{"compound": "AgIn", "space_group": "P6̄m2, hexagonal", "system": "+3% (0001) biaxial strain", "method": "PET-OMat-S (machine-learned potential)", "remark": "without LO-TO splitting", "highest Γ-point phonon frequency [cm-1]": 136}
{"compound": "1T-PtS₂", "system": "using the PtSe₂ cell parameters", "experimental value": "PtS2 (P-3m1): highest zone-centre phonon 343 cm⁻¹ (film, Raman)", "method": "PBE+D3(BJ)", "remark": "without LO-TO splitting", "highest Γ-point phonon frequency [cm-1]": 303}